{"formula": "TiFe2PbO6", "sg": "R3, #146", "case": "on the lattice of PbFe2SnO6", "xc": "PBE+U", "magnetic moment [μB/atom]": 0.00}
{"formula": "AlRuCo", "sg": "F-43m, #216", "xc": "DFT-LDA", "magnetic moment [μB/atom]": 0.67}
{"formula": "HfRuSr2O6", "sg": "I4/m, #87", "xc": "DFT-LDA", "magnetic moment [μB/atom]": 0.20}
{"formula": "L21 MnNi2Sb", "xc": "GGA-PBE", "magnetic moment [μB/atom]": 1.00, "lab value": "saturation moment per atom 0.8175 μB (low-temperature magnetization)"}
{"formula": "TaCrO4", "sg": "I41md, #109", "case": "+0.8% biaxial strain in the (110) plane", "xc": "GGA-PBEsol", "magnetic moment [μB/atom]": 0.50}
{"formula": "MnFeAl2Sn2", "sg": "P-4m2", "case": "-3.6% biaxial strain in the (001) plane", "xc": "PW91", "magnetic moment [μB/atom]": 0.43}
{"formula": "SnAlNiMn", "sg": "F-43m, #216", "xc": "GGA-PBE", "magnetic moment [μB/atom]": 0.90}
{"formula": "VWO4", "sg": "P2/c, #13", "xc": "GGA-PBE", "magnetic moment [μB/atom]": 0.50}
{"formula": "NiTe", "sg": "P63/mmc, #194", "case": "on the lattice of PdTe", "xc": "DFT-LDA", "magnetic moment [μB/atom]": 0.00}
{"formula": "VHfO4", "sg": "P-4m2, #115", "xc": "HSEsol", "magnetic moment [μB/atom]": 0.17}
{"formula": "CuAu-type PtNi", "xc": "LAK", "magnetic moment [μB/atom]": 0.68, "lab value": "PtNi (disordered, Fm-3m): saturation moment per atom 0.25 μB (disordered, vibrating sample magnetometer)"}
{"formula": "FeAu2ScO4", "sg": "C2/m, #12", "case": "+1% biaxial strain in the (001) plane, other dimensions held", "xc": "GGA-PBE", "magnetic moment [μB/atom]": 0.00}
{"formula": "Nb2CrCN2", "sg": "Immm, #71", "case": "+3.6% biaxial strain in the (001) plane", "xc": "GGA-PBEsol", "magnetic moment [μB/atom]": 0.34}
{"formula": "PtCo3Cu2", "sg": "Cmmm, #65", "xc": "GGA-PBEsol", "magnetic moment [μB/atom]": 0.84}
{"formula": "FeI2", "case": "freestanding sheet, +0.5% biaxial strain in its plane", "xc": "HSE", "remark": "not the ground state", "magnetic moment [μB/atom]": 1.33}
{"formula": "spiroffite (Mn2Te3O8)", "xc": "r²SCAN", "magnetic moment [μB/atom]": 0.00}
{"formula": "Ni2PtFe3", "sg": "C2/m, #12", "xc": "GGA-PBE", "magnetic moment [μB/atom]": 1.63}
{"formula": "Ni2Co4MgSi6", "sg": "Cmmm, #65", "xc": "GGA-PBE", "magnetic moment [μB/atom]": 0.05}
{"formula": "Co4Mn3Lu2C3", "sg": "P6/mmm, #191", "xc": "GGA-PBE", "magnetic moment [μB/atom]": 0.56}
{"formula": "GdInO3", "sg": "C2/m", "xc": "GGA-PBE", "magnetic moment [μB/atom]": 1.40}
{"formula": "MnSbO3", "sg": "R3m, #160", "case": "-3% biaxial strain in the (0001) plane", "xc": "GGA-PBEsol", "magnetic moment [μB/atom]": 0.80}
{"formula": "FeBi2LuO6", "sg": "R3, #146", "xc": "PBE0", "magnetic moment [μB/atom]": 0.50}
{"formula": "Co2SiO4", "sg": "Fd-3m, #227", "case": "+3% biaxial strain in the (001) plane", "xc": "GGA-PBE", "magnetic moment [μB/atom]": 0.86}
{"formula": "OsMnSrO4", "sg": "I4mm, #107", "xc": "r²SCAN", "magnetic moment [μB/atom]": 0.76}